Computed values

Q: What does r2SCAN give for Nb2ZrHfSi2 (I4mm, tetragonal)?
A: The volume is 17.9 Å^3/atom.

Task: estimate the r2SCAN result for Co2Ni2Rh (C2/m).
Answer: volume 11.4 Å^3/atom

Q: What does r2SCAN give for AuTi4C2P (P-6m2, hexagonal)?
A: The volume is 13.2 Å^3/atom.

Experimentally, C5H7N11O6 (P-1) has a volume of 9.97 Å³/atom (150 K, diffraction).
Q: What does r2SCAN+rVV10 give for C5H7N11O6 (P-1)?
A: The volume is 9.5 Å^3/atom.

Q: What does r2SCAN+rVV10 give for Tl5AsBr8 (F-43m, cubic)?
A: The volume is 40.2 Å^3/atom.

Task: estimate the r2SCAN result for Pt3PdAg2S8 (P2/m, monoclinic).
Answer: volume 19.4 Å^3/atom

Task: estimate the r2SCAN result for AuRhY2C (P4/mmm, tetragonal).
Answer: volume 19.1 Å^3/atom

In the lab, C4H12O3Si (P21/c) shows a volume of 9.08 Å³/atom (100 K, diffraction).
Task: estimate the r2SCAN+rVV10 result for C4H12O3Si (P21/c, monoclinic).
Answer: volume 8.6 Å^3/atom

Task: estimate the r2SCAN+U result for MoGaCa2O6 (P21/c, monoclinic).
Answer: volume 11.3 Å^3/atom

Q: What does r2SCAN give for Ga3Zn3Ag (P63/m, hexagonal)?
A: The volume is 16.4 Å^3/atom.

Q: What does r2SCAN give for PdMnYSi2 (I-4m2, tetragonal)?
A: The volume is 17.0 Å^3/atom.

Task: estimate the r2SCAN result for Sn4Pd8Sc3Y (R-3m, rhombohedral).
Answer: volume 18.0 Å^3/atom